Calculated properties

| Compound | Space group | Case | experiment | Method | Remark | Energy of formation [eV/atom] |
|---|---|---|---|---|---|---|
| BaTe2S | P-421m | - | - | PBE | - | -0.92 |
| fcc NiH | - | - | formation enthalpy = -4.4 kJ/mol, or -0.0228 eV/atom | WC | doubtful: it includes the strain energy of another functional's geometry | -0.11 |
| MgCd3O4 | #6 | - | - | SevenNet-l3i5+D3(BJ) (machine-learned potential) | - | -1.42 |
| InAl3O6 | #146 | - | - | r2SCAN | doubtful: it includes the strain energy of another functional's geometry | -2.94 |
| Hg2MnReO6 | #225 | - | - | PBE | not the ground state | -0.92 |
| C54-TiSi2 | - | - | formation enthalpy = -170.9 kJ/mol (powder, high-temperature calorimetry) | PBE | doubtful: it includes the strain energy of another functional's geometry | -0.55 |
| InBP2 | R3m | - | - | PBE | - | 0.14 |
| MgSnCdZnO4 | #47 | - | - | PBEsol | - | -1.34 |
| SnSe2O6 | #14 | - | - | PBEsol | - | -1.13 |
| Li2BaCaH6 | #225 | - | - | MACE-MPA-0 (machine-learned potential) | - | -0.54 |
| ZrTiSi2 | Pmc21 | - | - | PBEsol | - | -0.90 |
| ScNbSi2 | #31 | - | - | rVV10 | doubtful: it includes the strain energy of another functional's geometry | -0.64 |
| YB4 | #127 | - | formation enthalpy = -261.7 kJ/mol (UB4 type, 298 K, reaction calorimetry with Pt) | PBE | - | -0.60 |
| ZrTiN2 | P4/mmm | - | - | BLYP | doubtful: it includes the strain energy of another functional's geometry | -1.81 |
| Pt2SiGe | #26 | - | - | r2SCAN+SOC | doubtful: it includes the strain energy of another functional's geometry | -0.53 |
| YNb2V4Sn6 | #21 | - | - | PBE | - | -0.24 |
| Ca2ZrTiO6 | I4/m | - | - | PBE | - | -3.20 |
| Ba3SrCl8 | #221 | - | - | PBEsol | - | -2.62 |
| SnPb3Ge4 | #38 | - | - | PBE | - | 0.20 |
| Ti3MoN2 | Imm2 | - | - | LDA | doubtful: it includes the strain energy of another functional's geometry | -1.39 |
| YRe2GeC | Cmcm | - | - | PBE | - | -0.30 |
| Li2ReCl6 | #148 | two-dimensional structure, layer number N = 1 | - | MACE-MPA-0+D3(BJ) (machine-learned potential) | - | -1.32 |
| SnGeSc2Sb2S8 | #21 | - | - | PET-MAD-S 1.6 (machine-learned potential) | - | -0.86 |
| CdTeMoO6 | #113 | two-dimensional structure, layer number N = 1 | - | PBE+D3(BJ) | - | -1.51 |
| HfThSi2O8 | #119 | - | - | PBEsol | - | -3.33 |
| SnPbGe2Se2S2 | P1 | - | - | PBEsol | - | -0.35 |
| Cd2SiGeAs4 | #82 | - | - | PET-MAD-S 1.6+D3(BJ) (machine-learned potential) | - | -0.17 |
| nantokite (CuCl) | - | - | formation enthalpy = -137.2 kJ/mol (nantokite, 298 K) | r2SCAN | doubtful: it includes the strain energy of another functional's geometry | -0.54 |
| CdSnBr4 | #12 | - | - | PET-OMat-S (machine-learned potential) | doubtful: it includes the strain energy of another functional's geometry | -0.95 |
| Pb4SnTe5 | R-3m | - | - | rSCAN | doubtful: it includes the strain energy of another functional's geometry | -0.45 |
| In6As2PSb3 | #157 | - | - | RPBE+D3 | - | -0.15 |
| MnFeNi2 | Pmmm | - | - | PBEsol | not the ground state | 0.01 |